Computed values

formula & space group & theory & remark & heat of formation [eV atom⁻¹] & experiment \\
\hline
Ni8Al3C & P422 & BEEF-vdW & - & -0.05 & - \\
BeCdSn$_2$P$_4$ & I-4 & PET-OMat-S (machine-learned potential) & - & -0.16 & - \\
Rh$_5$Pd & P4/mmm & PET-OMAD-S (machine-learned potential) & - & 0.03 & - \\
MgHg$_2$SSe$_2$ & Cmc2$_1$ & DFT (r2SCAN) & - & -0.67 & - \\
CaPdAg$_4$ & F-43m & hybrid DFT (HSE06) & - & -0.22 & - \\
Al3Rh3NiPd2Zn3 & Imm2 & DFT (PBEsol) & - & -0.71 & - \\
La$_6$IrO$_{12}$ & R-3 & DFT (PBEsol) & - & -2.94 & - \\
FeRu$_3$Al$_4$ & P4/mmm & DFT (PBEsol) & - & -0.56 & - \\
Ca2ZnSnN & P4/mmm & TM & - & -0.57 & - \\
diindium trisulfide & R-3m & DFT-LDA & - & -0.69 & In2S3 (I41/amd): formation enthalpy = -85 kcal/mol (298 K) \\
β-Si3N4 & P63/m & DFT (PBEsol) & - & -1.22 & formation enthalpy = -828 kJ/mol (powder, 298.15 K, fluorine combustion calorimetry) \\
KFePb2O6 & R3 & r2SCAN+rVV10 & not the ground state & -1.27 & - \\